Simulation summary

Ge2NiZnZr2 in No. 71, ε_biax = -0.8% in the (010) plane; DFT-PBE; volume 17 Å^3/atom
Ge3Si5 in Cm, +1.5% uniaxial strain along [100]; DFT-r2SCAN; volume 21 Å^3/atom
zinc-blende InP in F-43m; CHGNet 0.3.0 (machine-learned potential); volume 26 Å^3/atom [experiment: volume 25.27 Å³/atom (diffraction)]
VW3 in No. 65, ε_biax = +1.6% in the (010) plane; AM05; volume 15 Å^3/atom
InNZr2 MAX phase; DFT-PBEsol; volume 17 Å^3/atom
hafnium disulfide (HfS2) in No. 29; DFT-r2SCAN; volume 20 Å^3/atom
Ba3O9SnTi2 in No. 65, ε_biax = +0.75% in the (010) plane; SevenNet-0 (machine-learned potential); volume 14 Å^3/atom
AlNb in No. 123; DFT-PBEsol; volume 17 Å^3/atom
GeN8Si2Sn3 in No. 6; PET-OMAD-S+D3(BJ) (machine-learned potential); volume 13 Å^3/atom
cubic gallium arsenide; SCAN; volume 23 Å^3/atom [experiment: volume 22.59 Å³/atom (diffraction)]
lanthanum cobaltite (LaCoO3) in No. 74, ε_biax = -3% in the (010) plane; CHGNet 0.3.0 (machine-learned potential); volume 12 Å^3/atom [experiment: unstrained LaCoO3 (Pm-3m): volume 11.15 Å³/atom (diffraction)]
HfC in R3m; DFT-PBEsol; volume 15 Å^3/atom
AgH2Li in No. 166; DFT-PBEsol; volume 9 Å^3/atom
2H-copper indium oxide, ε_biax = -1.2% in the (0001) plane; DFT (LDA); volume 13 Å^3/atom [experiment: unstrained CuInO2 (R-3m): volume 13.60 Å³/atom (diffraction)]
Li2O4RhSc in No. 164; optB86b-vdW; volume 12 Å^3/atom
Ge4Si5C3 in P3m1, at 2 GPa; r2SCAN+D3(BJ); volume 16 Å^3/atom
In5LaRh in No. 123; DFT-PBEsol; volume 23 Å^3/atom
GeSi5 in C2/m; DFT-PBE; volume 21 Å^3/atom
CaF2-type platinum dialuminide, ε_biax = +2% in the (001) plane; MEAM (force field); volume 18 Å^3/atom [experiment: unstrained PtAl2 (Fm-3m): volume 17.20 Å³/atom (diffraction)]
potassium tantalate (KTaO3) in No. 63; r2SCAN+rVV10; volume 20 Å^3/atom [experiment: KTaO3 (Pm-3m): volume 12.69 Å³/atom (298 K, diffraction)]
WSe3 in P-421m; PBE+D3(BJ); volume 34 Å^3/atom
Br6CrRb3 in No. 139; AM05; volume 40 Å^3/atom
In3NP2 in No. 6; DFT-PBEsol; volume 22 Å^3/atom
Hf2Si4WZr in No. 25; DFT-PBEsol; volume 17 Å^3/atom